DFT results

According to r2SCAN+D3(BJ), AuCl3 [P2_1/c, monoclinic] (-0.5% biaxial strain in the (001) plane) has an average volume per atom of 26 A^3/atom. Experimentally, unstrained AuCl3 (P21/c) has a volume of 26.81 Å³/atom (diffraction).
At the PET-OMat-S (machine-learned potential) level, C2CoNi [Pm, monoclinic] shows an average volume per atom of 8 A^3/atom.